Within r²SCAN+rVV10, CoPtNi in P3m1 is found to have a net moment of 0.99 μB/atom.
Within PBE+D3(BJ), CrF2 in P21/c, No. 14 (+2.4% biaxial strain parallel to (100), zero out-of-plane strain) is found to have a lowest optical phonon at the zone centre (negative if imaginary) of 67.63 cm⁻¹.
Sn3VS8 in Pmm2, No. 25 was studied in PBE+D3(BJ), where its density equals 4.488 g/cm³, its mean distance to the nearest neighbour equals 2.521 Å, its lattice constant a equals 3.506 Å, its lattice constant b equals 11.36 Å, its lattice constant c equals 6.165 Å and its mean distance from the Sn site to its 6 nearest neighbours equals 2.621 Å.
In experiments on InN (P63mc), the Vickers hardness is 11.2 GPa and the Debye temperature is 660 K (wurtzite, calorimetric, calorimetry). In experiments on InN (P63mc), the C44 is 55 GPa (film, grazing-incidence inelastic x-ray scattering). Within PBE, wurtzite InN in P63mc, No. 186 (remark: doubtful) is found to have an elastic constant C44 of 46.58 GPa, a Poisson's ratio (Hill average) of 0.312, a Vickers hardness (empirical estimate) of 7.933 GPa, a longitudinal speed of sound in a polycrystal of 5.362 km/s, a transverse speed of sound in a polycrystal of 2.802 km/s and an elastic Debye temperature of 370.5 K.
half-Heusler ErNiSb (-2.25% equibiaxial strain in (001)) was studied in r2SCAN, where its net moment equals 1.00 μB/atom.
LiBS2 in P3m1, No. 156 (ε_[0001] = -2%, uniaxial) was studied in rev-vdW-DF2 (remark: doubtful: the k-points may have missed a band edge, or a crossing of bands), where its mean electron mass equals 0.42 m_e.
SnSi4Ge5 in I-4m2, No. 119 was studied in r2SCAN (remark: without LO-TO splitting), where its top optical phonon equals 404 cm-1.
Within PBE, Li2TlAl in Fm-3m, No. 225 (remark: doubtful) is found to have a mean Fermi velocity of 12.16 10⁵ m/s.
Bi2GaInS6 in P-6m2, No. 187 (ε_[0001] = -3%, uniaxial) was studied in PBEsol, where its energy relative to the unstrained cell equals 3.208 meV/atom and its uniaxial stress, positive in tension equals -1.309 GPa.
Within MEAM (force field), MnFeCo3Ni3 in R-3m, No. 166 (+1.5% biaxial strain parallel to (0001), zero out-of-plane strain) is found to have an energy relative to the unstrained cell of 6.792 meV/atom and a mean in-plane stress, positive in tension of 6.205 GPa.
Within PET-OMat-S+D3(BJ) (machine-learned potential), Al2PAs in P3m1, No. 156 (+3.6% shear deformation between [0001] and [1-100]) is found to have an energy relative to the unstrained cell of 3.094 meV/atom and a shear stress of 1.298 GPa.
Within PBE, LaRu3Si2 in P6/mmm, No. 191 (at a pressure of 12 GPa) is found to have a change in volume of -5.941 %.
Within PET-MAD-S 1.6 (machine-learned potential), Lu2F3Cl3 in P-6m2 is found to have an energy of formation of -3.00 eV/atom.
Within GW (G₀W₀@PBE), antifluorite Na2Se (+1% equibiaxial strain in (110)) is found to have a calculated smallest direct gap of 3.462 eV.
Within HSE06, a 2D sheet of Sn4S4Te3Se is found to have a calculated band gap of 0.00 eV.
Within PBEsol, double perovskite Ba2AgO6I (remark: doubtful) is found to have an energy of formation of -1.62 eV/atom.
Within LDA, W7Nb in P-4m2, No. 115 (ε_[100] = -0.8%, uniaxial) (remark: doubtful) is found to have a density of states within about 0.2 eV of the Fermi level of 0.450 states/eV per atom.
Li3V6O16 in Pm, No. 6 was studied in r2SCAN, where its net moment equals 0.04 μB/atom.
Within GW (G₀W₀@PBE), SiGeO4 in I-4m2, No. 119 is found to have a calculated band gap of 5.47 eV.
A sheet of PbBr2 was studied in PBE, where its electron affinity equals 4.29 eV.
AuCuV2S4 in P-6m2 was studied in PET-OMat-S (machine-learned potential) (remark: without LO-TO splitting), where its top optical phonon equals 479 cm-1.
MgInP2C2 in Pmm2, No. 25 was studied in PBEsol, where its volume equals 16.6 Å³/atom.
Experimentally, MnSb2S4 (Pnma) has a volume of 22.45 Å³/atom (diffraction). Within rev-vdW-DF2, monoclinic MnSb2S4 in C2/m, No. 12 is found to have a volume of 22.7 Å³/atom.
Within LDA, CsPt2Se3 in R-3m, No. 166 (+2% biaxial strain parallel to (10-10), zero out-of-plane strain) (remark: doubtful) is found to have a mean electron mass of 0.36 m_e.
Within PET-MAD-S 1.6 (machine-learned potential), Au4Pb2P3Sb in Cm, No. 8 (ε_[100] = -1%, uniaxial) is found to have an energy relative to the unstrained cell of 0.779 meV/atom and a uniaxial stress, positive in tension of -1.085 GPa.
Within MACE-MPA-0 (machine-learned potential), MgScAlO4 in R3m, No. 160 (at a pressure of 4 GPa) is found to have a volume of 10.8 Å³/atom.
Within HSE06@PBE, a 2D sheet of GeSe is found to have a calculated smallest direct gap of 1.262 eV.
Within PET-OMat-S (machine-learned potential), PdMnSi in P-62m is found to have a volume of 13.6 Å³/atom.
As measured, CdSiO3 (P21/c) has a volume of 12.62 Å³/atom (293 K, diffraction). CdSiO3 in Cm was studied in PBE, where its volume equals 12.6 Å³/atom.
Experimentally, ZnSnSb2 (I-42d) has a = 6.28, c = 12.56 Å (chalcopyrite) and a density of 5.752 g/cm³ (chalcopyrite, X-ray). Within PBEsol, ZnSnSb2 in I-42d is found to have a lattice constant a of 6.277 Å, a lattice constant c of 12.62 Å, a density of 5.712 g/cm³ and a mean distance to the nearest neighbour of 2.676 Å.
Within PBE+D3(BJ), ZrPtS4 in P2/m, No. 10 (-3% equibiaxial strain in (100)) is found to have a calculated smallest direct gap of 0.698 eV.
Within PBEsol, TiMoCSi in R3m is found to have a volume of 12.8 Å³/atom.